Formula	Space group	Functional	Result	lab value
A15 Nb$_3$Au	-	r2SCAN+D4	magnetic moment 0.16 μB/atom	-
C15 TaV$_2$	-	revPBE	elastic modulus C$_{33}$ 247 GPa; elastic modulus C$_{44}$ 28.1 GPa; elastic modulus C$_{66}$ 28.1 GPa	-
spinel MnFe$_2$O$_4$	-	B3LYP	static dielectric constant κ 23.5	static permittivity 15 (jacobsite, mineral, radio to microwave frequency)
delta-Er$_2$S$_3$	P2$_1$/m, monoclinic	r²SCAN	volume 23.1 Å³/atom	volume 22.95 Å³/atom (diffraction)